First-principles data

Pb2RbBr5 in I4/mcm, no. 140 by HSE06 → average volume per atom 34.5 Å³/atom; vs experimental value: volume = 32.05 Å³/atom (diffraction)
Al4W in Cm, no. 8 by optB86b-vdW → average volume per atom 16.1 Å³/atom